DFT results

With DFT (PBEsol), we obtain for TiVC2 [P4/mmm] a formation energy per atom of -0.7 eV per atom.
Experimentally, BiSeBr (Pnma) has a smallest direct gap of 1.54 eV (film, room-temperature photoluminescence peak). With HSE06@PBE, we obtain for BiSeBr [Pnma, No. 62] (+1.6% uniaxial strain along [100]) a calculated lowest direct bandgap of 2.301 eV.
With DFT (PBEsol), we obtain for Ti₆CN₅ [C2/m, No. 12] a V/N of 9 Å³/atom.
Calculations on AsFeO3 [R3m] (+6.75% shear strain between [1-100] and [0001]) with DFT-LDA yield a reciprocal of the direction-averaged inverse hole effective mass of 1.322 mₑ and a largest on-site spin moment of 3.907 μ_B.
Calculations on beta-InSe (+1.6% biaxial strain in the (0001) plane) with PBE+D3(BJ) yield a lattice strain Δd/d0 of the (0001) planes of -1.117 %.
Calculations on MgSnSSe [R3m, No. 160] with DFT (PBEsol) yield a formation energy per atom of -0.9 eV per atom.
Calculations on Sb2Se2Te [R3m] (+2% biaxial strain in the (0001) plane) with PBE+D3(BJ) yield a lattice strain Δd/d0 of the (0001) planes of -2.146 %.
With HSE03, we obtain for Zn₂PBr [P-6m2, No. 187] a calculated E_gap of 0.0 eV.
With r2SCAN meta-GGA, we obtain for ordered TaAs₀.₅P₀.₅ [Imm2, No. 44] (-3% biaxial strain in the (001) plane, other dimensions held) a near-Fermi-level density of states (DOS, window half-width ≈ 0.2 eV) of 0.114 states/eV per atom, an elastic strain energy of 50.89 meV/atom and a ⟨σ∥⟩ (tension positive) of -17.48 GPa.
Calculations on MgSnBi₂ [R3m, No. 160] with PET-OMat-S (machine-learned potential) yield an elastic stiffness coefficient c44 of 7.55 GPa, a νH of 0.352, a longitudinal wave velocity of the polycrystalline aggregate of 2.482 km/s, a vt (polycrystal) of 1.185 km/s and an elastic Debye temperature θD of 122.8 K.
With DFT (PBE), we obtain for ordered Hf₀.₅Zr₀.₅Se₂ [Pc, No. 7] (-2% biaxial strain in the (010) plane) a V/N of 23 Å³/atom.
With BLYP, we obtain for MoCo₂ [Fd-3m, No. 227] (+1.5% uniaxial strain along [001]) a total magnetic moment per atom of 0.4 μ_B/atom.